DFT results

We ran r²SCAN+rVV10 with independent particles and HSE06's gap on Mg2Zn3O8H8Br4Cl2 [P-1] and found that its variation of the optical absorption onset with polarisation is 2.71 eV, its high-frequency dielectric constant ε∞ in the independent-particle approximation is 3.80 and its maximum theoretical power conversion efficiency (PCE) of a solar absorber layer 500 nm thick is 3.0 %.
We ran strained cells' stresses (r²SCAN+rVV10) on Ag3Sn2Si3P6 [I-43m] (temperature: 600, bands: hse06, carriers: holes, doping: 19) and found that its longitudinal elastic constant cl (input to AMSET) is 134 GPa.
In the lab, Ti2O3 (R-3c) shows a volume of 10.53 Å³/atom (diffraction). We ran r²SCAN on Ti2O3 [Immm] and found that its V/N is 11 Å³/atom.
When SnGeO3 [R-3] is calculated with HSE06 with spin-orbit coupling where it matters, averaged at 300 K, over all directions, the HSE06 mean hole effective mass mh* is 0.57 m_e.
We ran r²SCAN+rVV10 on SrAg4Sb2 [R-3m] and found that its heat of formation is -0.4 eV per atom.
When Nd14Bi6O15 [P-4m2] is calculated with r²SCAN+rVV10, the heat of formation is -3.0 eV per atom.
We ran Ziman's formula (on r²SCAN's electron-phonon coupling, with PBEsol's spin-orbit correction) on MgHf2ZrN4 [I4/mmm] (spin-orbit: if heavy) and found that its temperature coefficient of the phonon-limited resistivity at 300 K (r2SCAN, with any spin-orbit correction) is 0.436 % per K.
We ran Boltzmann equation in r²SCAN on delafossite CuAlO2 [R-3m] (temperature: 300) and found that its mean fractional phonon linewidth at T = 300 K from r²SCAN Boltzmann transport calculations is 1.74 % and its Wigner coherence term as a fraction of the total lattice thermal conductivity at 300 K (r2SCAN, Boltzmann transport) is 0.24 %.
When BeGaAsTe [P3m1] is calculated with r²SCAN, of the electrons alone, at long wavelengths, the birefringence is 0.006 and the index of refraction is 2.990.
We ran r²SCAN on a (01-12)-oriented surface of delafossite CuScO2 [R-3m] and found that its valence band maximum below the vacuum level is 4.8 eV.
When ThRu4As10P2 [Pmmm] is calculated with r²SCAN, the shear modulus of elasticity is 101 GPa and the Young's modulus is 245 GPa.
We ran r²SCAN on the (001) surface of Fe3Ag3Zn2 [P4/mmm] and found that its surface energy γ is 1.1 J/m².
When alpha-AgAlO2 (carriers: electrons) is calculated with a thermal average over PBEsol's bands (fitted to HSE06's), the HSE06 conductivity effective mass of electrons is 0.540 m_e.
When AgCd2InSb4 [Pc] is calculated with HSE06, the computed VBM–CBM gap is 0.2 eV.
When Ba3WN4 [I-43m] is calculated with r²SCAN, the heat of formation is -0.9 eV per atom.
We ran r²SCAN+rVV10, averaged at 300 K on Bi2HfO4Se [P21/c] and found that its average hole effective mass is 0.85 m_e.
In experiments on TaC (Fm-3m), the Debye temperature is 573 K (from elastic constants, per gram-atom basis, average or preferred value). When TaC [P63/mmc] is calculated with r²SCAN, from the elastic constants, the vL (polycrystal) is 6.63 km/s, the transverse elastic wave velocity vt of the polycrystalline material is 3.92 km/s and the Debye temperature θD calculated from elastic constants is 580 K.
When CrMoO3 [R3c] is calculated with r²SCAN+U, the calculated density is 6.00 g/cc and the E_compound − E_competing phases is 34 meV atom⁻¹.
We ran r²SCAN on ordered Zr0.5Ti0.5 [P-6m2] and found that its heat of formation is 0.1 eV per atom.
When BiGeC2NH8S4 [P21] is calculated with HSE06, the computed direct band gap is 3.01 eV and the computed band gap in the presence of spin-orbit coupling is 2.40 eV.
We ran r²SCAN+rVV10 on WBSe3 [P-3m1] and found that its calculated density is 7.60 g/cc, its E_compound − E_competing phases is 7 meV atom⁻¹ and its crystal binding energy relative to isolated atoms is 5.02 eV per atom.
We ran HSE06 on ordered Sr0.5Ca0.5TaO2N [P21] and found that its V/N is 13 Å³/atom.
When MgBeNF [R-3m] is calculated with HSE06, the computed VBM–CBM gap is 5.3 eV.
When ScGe3 [Cmcm] is calculated with r²SCAN, the bulk elastic modulus is 86 GPa.